DFT results

| Crystal | Space group | System | Theory | Remark | Result | experiment |
|---|---|---|---|---|---|---|
| Tl$_3$SeF | P2$_1$/m, monoclinic | (0 1 0)-oriented surface, 6.3 Å film | HSE06 hybrid DFT | - | calculated smallest direct gap 1.698 eV | - |
| Y$_3$Sc$_7$ | C2/m, monoclinic | (0 1 0)-oriented surface, 4.7 Å film | HISS | - | calculated band gap 0.0 eV | - |
| Y$_4$C$_2$Te | P2$_1$/m, monoclinic | I-for-Te substitution (I$_{Te}$), 1 in 4 | DFT-LDA | doubtful: it includes the strain energy of another functional's geometry | substitution energy 0.7 eV | - |
| ZrSc$_2$Pt$_3$Zn$_3$ | Amm2, orthorhombic | - | HSE06 hybrid DFT | - | formation energy -1.0 eV per atom | - |
| ZnMoF$_6$ | R$\bar{3}$, rhombohedral | (11$\bar{2}$0)-oriented surface, 5.2 Å film | HSE12s | - | calculated band gap 4.0 eV | - |
| In2Se5 | I4/m | (100) surface, 10.9 Å film | HSE06 hybrid DFT | - | calculated smallest direct gap 2.264 eV | - |
| Ba3Sr3Bi2SbCl3 | Cm | - | r2SCAN meta-GGA | - | bulk modulus 20 GPa | - |
| Pt$_4$Si | P4/nmm, tetragonal | (1 0 0)-oriented surface, 7.9 Å film | DFT-LDA | - | work function 5.6 eV | - |
| HfWAg | P4/nmm, tetragonal | - | BEEF-vdW | - | calculated band gap 0.0 eV | - |
| Y$_2$S$_2$Se | Immm, orthorhombic | - | rev-vdW-DF2 | - | calculated band gap 1.8 eV | - |
| CsTaP2O8 | C2/m | - | HISS | - | calculated widest gap near the Fermi level 5.960 eV; calculated gap between filled and empty levels 5.960 eV | - |
| Zr2Co | I4/mcm | - | r2SCAN meta-GGA | - | bulk modulus 122 GPa | bulk modulus 100 GPa (tetragonal CuAl2-type, 303 K, high-pressure synchrotron XRD) |